Computed values

Task: estimate the r2SCAN meta-GGA result for Ga at the In position (GaIn) in CuInBrI₃ (space group P1) (1 out of 5).
Answer: computed widest gap near the Fermi level 1.722 eV and computed gap between filled and empty levels 1.722 eV

Q: What does r2SCAN meta-GGA give for Ge₄SSe₃ (space group Pm)?
A: The computed widest gap near the Fermi level is 1.133 eV and the computed gap between filled and empty levels is 1.133 eV.
In the lab, GeS0.25Se0.75 (alloy, Pnma) shows a band gap of 1.27 eV (nanostructure, diffuse reflectance).

Task: estimate the RS-DDH result for Te at the Cl position (TeCl) (site 2 of 2) in Rb₄AuICl₂ (space group P2/m) (1 out of 8) (remark: doubtful).
Answer: computed widest gap near the Fermi level 2.713 eV

Task: estimate the PBEsol+U result for Cl at the O position (ClO) (3-fold site) in InMn₂GaO₆ (space group R3) (1 out of 24).
Answer: computed widest gap near the Fermi level 0.583 eV and computed gap between filled and empty levels 0.583 eV

Q: What does HISS+SOC give for a neutral vacant Se site (VSe) (site 2 of 3) in a sheet of In₄S₂Se₃Te (20 atoms/cell)?
A: The computed widest gap near the Fermi level is 1.306 eV and the computed gap between filled and empty levels is 1.306 eV.

Q: What does HSE06 hybrid DFT give for S at the Br position (SBr) (4-fold site) in TlSnBr₃ (space group Cmcm) (1 out of 18)?
A: The computed widest gap near the Fermi level is 1.482 eV and the computed gap between filled and empty levels is 0.000 eV.

Task: estimate the HSE06 hybrid DFT result for a neutral vacant Hg site (VHg) (site 3 of 3) in Cd₂Hg₃S₃Se₂ (space group Imm2) (30 atoms/cell).
Answer: computed widest gap near the Fermi level 0.987 eV and computed gap between filled and empty levels 0.000 eV

Task: estimate the DSH result for a neutral H interstitial in CsKSeF6 (space group P312) (27-atom cell).
Answer: computed widest gap near the Fermi level 7.714 eV, computed gap between filled and empty levels 7.714 eV, net spin moment of the cell 1 μB and largest spin moment on one atom 0.386 μB